beta-Cu₂V₂O₇ (No. 15) | r2SCAN meta-GGA | magnetic moment per atom: 0.0 μB/atom
BaSi(PO₄)₂ (No. 12) | PBEsol ΔSCF, scaled to measurement | estimated energy of the first Ce³⁺ 4f–5d absorption band: 4.21 eV
calcium ferrite-type SrIn₂O₄ | derived from HSE06, and from the study of self-trapping (r2SCAN, with the carrier's self-interaction removed), with any spin-orbit correction | calculated separation of the self-trapped hole level from the CBM (any SOC correction included in the gap): 2.10 eV
cubic In₂O₃, start: r²SCAN | G₀W₀@r2SCAN | minimum direct band gap Eg (G0W0 on r2SCAN): 2.90 eV | energy difference between the lowest direct and fundamental quasiparticle gaps (G₀W₀, r²SCAN starting point): 0.00 eV; vs measured: band gap 2.6 eV
SrBe₈Cd₇Si₁₆As₃₂ (No. 82) | r2SCANh | magnetic moment per atom: 0.0 μB/atom
C₆O₃N₆ (No. 176) | r2SCAN+rVV10 | heat of formation: 0.1 eV per atom
Mg₂Ni₃O₈ (No. 12) | r2SCAN+U | bulk modulus: 160 GPa
LaCuOSe (No. 129), carriers: holes | HSE06 with spin-orbit coupling where it matters, at 300 K | HSE06 hole DOS mass: 0.84 m_0
Gd₂Ru₂In (No. 71) | r2SCAN meta-GGA (remark: the magnetic order is undecided) | magnetic moment per atom: 2.8 μB/atom
Ga₂TeS₂ (No. 109) | HSE06 hybrid DFT | calculated minimum direct band gap: 3.12 eV | calculated band gap in the presence of spin-orbit coupling: 2.87 eV
ordered In₀.₈₇₅Ga₀.₁₂₅As (No. 216) | r2SCAN+rVV10 | bulk modulus: 61 GPa
ordered MgSn₀.₅Ge₀.₅P₂ (No. 82), titanium incorporated on the germanium sublattice | the study of a defect (r2SCAN, against HSE06's band edges) | ΔHf of the defect at EF = E_VBM + Eg/2 in its most favorable growth limit: 1.41 eV | mid-gap defect formation energy minimised over sites and allowed chemical potentials: 1.41 eV